CuRhO2 (R-3m): calculated and measured properties

Lattice constant c. Calculations give 14.34 Å with GGA-PBEsol. Measurements give 17.094 Å (powder X-ray diffraction at room temperature), 17.09 Å and 17.165 Å (CsCl2I type).

Volume. Calculations give 10.53 Å³/atom with GGA-PBE, 10.34 Å³/atom with r²SCAN+U, 11.18 Å³/atom with DFT-LDA, 9.966 Å³/atom with GGA-PBEsol and 10.05 Å³/atom with PET-OMAD-S (machine-learned potential). In the lab it is 11.71 Å³/atom (diffraction).

Lattice constant a. Calculations give 3.103 Å with GGA-PBEsol. In the lab it is 3.075 Å (CsCl2I type) and 3.08 Å.

Band gap. Calculations give 0.25 eV with DFT-LDA, 0.22 eV with GGA-PBE, 1.24 eV with GLLB-SC, 0.23 eV with GGA-PBEsol and 0.94 eV with r²SCAN+U. Experiment gives 1.9 eV (optical gap, roughly, at an unstated temperature, by diffuse reflectance, on a powder).